Calculated properties

PBEsol predicts that MnPt7 (Cmmm) (+0.75% biaxial strain in the (001) plane) has a mean atomic volume of 14.8 Å^3/atom. MVS gives L12 FePt3 (Pm-3m) (remark: not the ground state) a net spin moment of 1.27 μB per atom. When Fe0.25Pt0.75 (alloy, Fm-3m) is measured, the saturation moment per atom is 0.94 μB (4.2 K, magnetization). GLLB-SC predicts that trigonal Mo2SSe3 (P3m1, trigonal) (biaxial ε∥ = +1.5%, (0001) plane) has a calculated minimum vertical band gap of 1.151 eV. PBEsol+DMFT gives VO2 (Fmm2) a largest lasting magnetic moment of any d shell in the paramagnetic regime of 0.462 Bohr magnetons, a largest instantaneous d-shell moment m_inst of 1.595 Bohr magnetons and a m*/m_band of 1.675. EAM (force field) predicts that orthorhombic Fe8Co3Pt2Ni3 (Amm2, orthorhombic) (biaxial ε∥ = -1.6%, (100) plane) has an energy relative to the unstrained structure of 4.769 meV per atom and a mean in-plane normal stress in the tension-positive convention of -4.142 GPa. LDA predicts that tetragonal AgCo4 (I4/m, tetragonal) (biaxial ε∥ = +1.5%, (001) plane) has a net spin moment of 1.29 μB per atom. r2SCAN+D4 gives fcc Rn a calculated minimum vertical band gap of 5.538 eV. PBEsol gives MnNiGa4 (P4/mmm) a mean atomic volume of 14.3 Å^3/atom. r2SCAN gives cubic NaSrHfNbO6 (F-43m, cubic) a unit-cell parameter a of 8.063 Å, a density of 6.058 g/cm3, an average distance from each atom to its closest neighbor of 2.160 Å, a minimum distance from Sr to its nearest neighbors of 2.851 Å and a longest Sr–X distance (X = first-shell neighbor) of 2.851 Å. PBEsol gives monoclinic ScAlTa2O8 (P2, monoclinic) an average electron effective mass of 1.82 m_e. r2SCAN predicts that tetragonal SrTi2HfO6 (P4/mmm, tetragonal) (pressurized to 6 GPa) has a DOS near EF (about ±0.2 eV) of 0.451 states/eV per atom. PBEsol gives monoclinic La4Al3Cd (C2/m, monoclinic) a DOS near EF (about ±0.2 eV) of 0.624 states/eV per atom, a VRH shear modulus G of 31.74 GPa, an isotropic Young's modulus in the Voigt–Reuss–Hill (VRH) scheme of 79.98 GPa, a polycrystalline Poisson's ratio ν (Hill average) of 0.260, an aggregate compressional wave velocity VP of 4.044 km s⁻¹ and a transverse elastic wave velocity in the polycrystal of 2.303 km s⁻¹. PBEsol predicts that Mo2RhNi8 (C2/m) has a mean atomic volume of 11.5 Å^3/atom. r2SCAN predicts that tetragonal Ba3SrMg4 (P4/mmm, tetragonal) (+3% [001] uniaxial strain) has a DOS near EF (about ±0.2 eV) of 0.846 states/eV per atom and a stress along the uniaxial loading direction (positive for tension) of 0.162 GPa. LDA predicts that C4H11NO2 (P21/c) has an orientationally averaged effective hole mass (harmonic average) of 1.687 m_e. WC gives tetragonal Co2Ag3Al3 (P4/mmm, tetragonal) a calculated Eg of 0.00 eV.